Calculated properties

When Ca2O4Ti [Fddd] is calculated with LDA, the theoretical largest energy gap near the Fermi level is 3.531 eV and the theoretical HOMO-LUMO gap is 3.531 eV.
When Cu4MnSeTe3 [Cm] is calculated with r2SCAN, the mean interatomic distance between selenium and its 5 nearest neighbouring atoms is 2.449 angstrom and the mean interatomic distance between tellurium and its 5 nearest neighbouring atoms is 2.602 angstrom.
When a neutral C-site vacancy (V_{C}) in CFeY2Zn [P4/mmm] (supercell size: 30 atoms) is calculated with PBEsol (remark: doubtful), the average DOS within approximately ±0.4 eV of the Fermi level is 0.587 states/eV per atom, the electron spin polarization in an energy window around E_F is -11.30 %, the total magnetic moment per cell is 1.274 Bohr magnetons and the max. atomic spin moment m_s is 1.154 Bohr magnetons.
When a CdMgTe2(11-20) slab [R3m] (d_slab = 4.6 Å) is calculated with HSE12 (remark: doubtful: it includes the strain energy of another functional's geometry), the γ_surf is 0.25 J/m2.
We ran HSEsol on the (100) surface of TiSi [Cmmm] (12.6 Å film) and found that its WF is 3.91 eV.
When Ge2S4Se4SiSn [P2] is calculated with LAK (remark: doubtful: it includes the strain energy of another functional's geometry), the formation energy is -0.44 eV per atom.
When Hf substituting for Sc in 2H-ScCuO2 [P63/mmc] (1 in 8) is calculated with PET-OMat-S (machine-learned potential), the energy of substitution is 0.45 eV.
We ran HSE06 on a neutral Kr interstitial in Sr2Ga2Ge [C2/m] (30-atom cell, from the pure elements) (remark: doubtful: it includes the strain energy of another functional's geometry) and found that its formation energy is 3.54 eV.
When an AlRu3Ta4(110) slab [P4/mmm] (d_slab = 6.3 Å) is calculated with r²SCAN+D3(BJ)-ATM, the γ_surf is 2.45 J/m2.
We ran SevenNet-0 (machine-learned potential) on weberite Ca2O7Sb2 and found that its volume is 13.2 Å³/atom. Experiment gives Ca2O7Sb2 (Fd-3m) a volume of 12.27 Å³/atom (diffraction).
When a Cr-for-W substitution (Cr_{W}) (site 3 of 4) in MoSi4TiW2 [Pmm2] (1-in-8 replacement) is calculated with PBEsol, the average DOS within approximately ±0.4 eV of the Fermi level is 0.570 states/eV per atom.
When As2BiSbSe2 [C2/m] is calculated with rev-vdW-DF2, the volume is 27.4 Å³/atom.
When Co5Pd [P-3m1] is calculated with PBEsol, the average DOS within approximately ±0.2 eV of the Fermi level is 1.092 states/eV per atom, the electron spin polarization in an energy window around E_F is -70.56 % and the max. atomic spin moment m_s is 1.777 Bohr magnetons.
We ran PBEsol on RhRu5Ta6 [C2/m] (remark: without LO-TO splitting) and found that its highest-frequency Γ mode without LO–TO splitting is 234 1/cm.
We ran GAM on BaSi3Sr [Amm2] and found that its average DOS within approximately ±0.4 eV of the Fermi level is 0.509 states/eV per atom.
We ran r2SCAN on a neutral Ga-on-Hf antisite (Ga_{Hf}) (6-fold site) in C2GaHf3 [P6_3/mmc] (36-atom cell, chemical potentials of the pure elements) and found that its formation energy is 5.60 eV.
We ran HSE06 on an In2PtSc(001) slab [Cmcm] (d_slab = 11.4 Å) and found that its WF is 3.97 eV.
We ran PBEsol on the (001) surface of CrPd2Au6 [C2/m] (12.1 Å film) (remark: not the ground state) and found that its γ_surf is 1.39 J/m2.
When Ag substituting for Mg in MgTa2O6 [P42/mnm] (1 in 4) is calculated with r²SCAN+rVV10 (remark: doubtful), the total magnetic moment per cell is 0.333 Bohr magnetons and the max. atomic spin moment m_s is 0.175 Bohr magnetons.
When Ni2Pd2ScY11 [Pm] (well-separated dopants) is calculated with MACE-MPA-0 (machine-learned potential), the E_int of the pair (< 0 for attraction) is -0.084 eV.
When a Zr-for-Hf substitution (Zr_{Hf}) in monoclinic HfMo2O8 [C2/c] (1-in-4 replacement) is calculated with HSE06 (remark: doubtful: it includes the strain energy of another functional's geometry), the energy of substitution is 0.23 eV.
When a neutral H-site vacancy (V_{H}) (site 1 of 2) in α-B2CaH8 [Fddd] (supercell size: 44 atoms) is calculated with GW (G0W0@HSE06), the theoretical HOMO-LUMO gap is 4.366 eV.
We ran r2SCAN on a C-for-N substitution (C_{N}) in CaN2Sn [I-42d] (1-in-16 replacement) and found that its energy of substitution is 3.21 eV.
When a CoNi2Pd(11-20) slab [P3m1] (d_slab = 5.1 Å) is calculated with PBEsol, the average DOS within approximately ±0.2 eV of the Fermi level is 1.485 states/eV per atom, the electron spin polarization in an energy window around E_F is -78.54 % and the max. atomic spin moment m_s is 2.003 Bohr magnetons.